DFT-r2SCAN predicts that monoclinic C2H2Cl4 (space group P2_1/c) (remark: doubtful) has an electron effective mass of 6.41 m₀. DFT-r2SCAN predicts that tetragonal silver hexafluorotantalate (AgTaF6) (space group P4_2/mcm) has an elastic stiffness coefficient c33 of 51.78 GPa, an elastic stiffness coefficient c44 of 1.01 GPa and a Hill-averaged Poisson ratio of 0.452. BEEF-vdW gives hexagonal TlIrS2 (space group P6_3/mmc) a formation enthalpy of -0.4 eV atom⁻¹. DFT-HSE06 gives tetragonal Ag2MnSiS4 (space group I-42m) (spiral order, spins rotating in 120° steps) a calculated band gap of 2.6 eV. DFT-PBEsol predicts that PtAuAg2 (space group R-3m) (-2.4% uniaxial strain along [0001]) has a cell volume per atom of 16 Å3/atom. DFT-HSE06 predicts that hexagonal HfPdGa (space group P-62m) has an elastic stiffness coefficient c44 of 96.71 GPa, a Hill-averaged Poisson ratio of 0.286, an aggregate compressional wave velocity V_P of 4.761 km/s, a shear sound speed (polycrystalline) of 2.604 km/s and a θ_D from elastic constants of 335.1 K. DFT-r2SCAN gives orthorhombic FeBi2O6 (space group Pnnm) a ρ of 7.323 g/cm³, a mean NN distance of 1.947 angstrom, an a of 5.350 angstrom, a lattice constant b of 5.708 angstrom, a c lattice constant of 8.462 angstrom and an average of the 6 shortest interatomic distances from the Fe site of 1.864 angstrom. DFT (LDA) predicts that trigonal K2RuF6 (space group P-3m1) (remark: doubtful: it includes the strain energy of another functional's geometry) has a formation enthalpy of -2.5 eV atom⁻¹. SevenNet-0 (machine-learned potential) gives PtIrGeSi (space group Pm) a compression modulus of 140 GPa. SevenNet-0 (machine-learned potential) predicts that tetragonal YbZnSbF (space group P4/nmm) (remark: doubtful: it relaxed to a cell whose proportions differ from the given one's by over 8%) has a lowest zone-center optical phonon frequency (negative if imaginary) of 17.18 cm^-1. DFT-HSE06 gives NiCu5 (space group P2/m) a calculated band gap of 0.0 eV. PET-MAD-S 1.6 (machine-learned potential) gives rhombohedral lithium hexafluorostannate (Li2SnF6) (space group R3) a cell volume per atom of 12 Å3/atom. DFT-HSE06 gives monoclinic Li2Al2SiS6 (space group Cc) a calculated min. direct gap of 4.026 eV and a directionally averaged hole effective mass (harmonic mean) of 0.941 m₀. As measured, CH4N2O (P-421m) at ambient pressure has a volume of 9.09 Å³/atom (60 K, diffraction). rVV10 gives urea (CH4N2O) (space group P-42_1m) (3 GPa) a cell volume per atom of 8 Å3/atom. r2SCAN+D3(BJ) predicts that C18H12N2O2 (space group C2) (at 4 GPa) (remark: doubtful: two programs disagree under rVV10) has a lattice constant b of 7.856 angstrom. r2SCAN+SOC gives HfTiZr4Si4 (space group P4/m) (-2% biaxial strain in the (001) plane) a DOS within ~0.2 eV of E_F of 0.861 states/eV per atom, a strain energy of 13.21 meV/atom and an avg. in-plane stress (+ = tension) of -5.897 GPa. DFT-HSE06 gives tetragonal MgHg7Te8 (space group I-42m) (same cell size and shape as MgCd7Te8) a calculated band gap of 0.3 eV. PBEsol+DMFT gives orthorhombic Li3NbS2Se2 (space group Cmm2) a largest paramagnetic-state d-shell local moment at long times of 0.026 μ_B and a maximum instantaneous local moment of a d shell of 1.661 μ_B. DFT-r2SCAN gives monoclinic Au8In2Sb (space group C2/m) a cell volume per atom of 20 Å3/atom. DFT-HSE06 gives monoclinic Pb3ZrTiSnO9 (space group Cm) ((010) in-plane biaxial strain of -0.5%) a calculated band gap of 3.7 eV. TM gives tetragonal VFe8 (space group I4/mmm) ((001) in-plane biaxial strain of +1.5%) (remark: doubtful) a DOS within ~0.2 eV of E_F of 0.622 states/eV per atom, a spin polarisation in the vicinity of the Fermi level of 24.51 % and a max. atomic spin moment m_s of 2.203 μ_B. DFT-PBEsol predicts that monoclinic MgCuF6 (space group C2/m) has a ρ of 3.149 g/cm³, a mean NN distance of 1.881 angstrom, an a of 5.980 angstrom, a lattice constant b of 8.025 angstrom, a c lattice constant of 5.334 angstrom and a β (conventional cell) of 123.7 degrees. DFT-r2SCAN predicts that orthorhombic MgScNO (space group Pbcm) (1.5 GPa) has an electron effective mass of 0.67 m₀. vdW-DF2 predicts that monoclinic lead oxalate (PbC2O4) (space group C2/c) ((010) biaxial strain, ε_∥ = +1.6%, ε_⊥ = 0) (remark: doubtful) has an electron effective mass of 3.26 m₀.